Computed values

β-PdCu ([110] axis strained uniaxially by -2%) was studied in DFT-r2SCAN (remark: doubtful), where its DOS within ~0.2 eV of EF equals 0.581 states/eV per atom.
zinc blende BP was studied in GLLB-SC, where its hole effective mass (harmonic mean over directions) equals 0.284 m_e.
Within GW (G₀W₀@PBE), Al2PAs [P3m1] (-2.4% biaxial strain in the (11-20) plane) is found to have a calculated electronic band gap of 1.86 eV.
Within DFT-PBEsol, HfZrMo2N4 [P4/mmm] is found to have a theoretical density of 10.01 g/cm3, a ⟨dNN⟩ of 2.193 Å, a lattice parameter along the a axis of 3.115 Å, a unit-cell parameter c of 8.847 Å and an average nearest-neighbor distance at the 6-coordinate Mo site of 2.206 Å.
Within DFT-PBEsol, NiSi2 [Fm-3m] is found to have a lattice parameter along the a axis of 5.395 Å, a theoretical density of 4.858 g/cm3, a ⟨dNN⟩ of 2.336 Å and an average distance d_avg from Ni to the 8 nearest atoms of 2.336 Å. In experiments on it, a = 5.395 Å (fluorite) and the density is 4.83 g/cm³ (cubic, 298 K).
Within PBE+D4, RbNa3Br4 [Pm-3m] is found to have an atomic volume of 32.0 Å3/atom.
GaN (+0.75% equibiaxial strain in (0001)) was studied in DFT-PBE, where its atomic volume equals 12.3 Å3/atom. In experiments on unstrained GaN (P63mc), the volume is 11.52 Å³/atom (diffraction).
Within WC, GaBPSb [P3m1] (+3% biaxial strain in the (0001) plane) is found to have a calculated direct gap Eg,dir of 0.368 eV.
MgAu [Pm-3m] (in the MgPd lattice) was studied in DFT-PBEsol, where its total EPC strength λ equals 0.267 and its electron mean free path at 300 K equals 24.78 nm.
cadmium thiogallate (CdGa2S4) (P = 6 GPa) was studied in DFT-PBEsol, where its calculated direct gap Eg,dir equals 2.328 eV. In the lab, CdGa2S4 (I-4) at ambient pressure shows a smallest direct gap of 3.44 eV (direct, optical absorption).
Within mBJ+SOC, GaAs (sheared by +2.25% between the [110] and [001] axes) is found to have a hole effective mass (harmonic mean over directions) of 0.173 m_e. When unstrained GaAs (F-43m) is measured, the hole mass is 0.47 m_e (averaged mass).
L10 PtZn (P = 2.5 GPa) was studied in DFT-PBEsol, where its lattice parameter along the a axis equals 2.828 Å, its unit-cell parameter c equals 3.456 Å, its theoretical density equals 15.65 g/cm3, its ⟨dNN⟩ equals 2.643 Å, its minimum first-shell distance around Zn equals 2.643 Å and its maximum first-shell Zn–neighbour separation r_max equals 2.828 Å. In the lab, PtZn (P4/mmm) at ambient pressure shows a = 2.864, c = 3.51 Å (diffraction).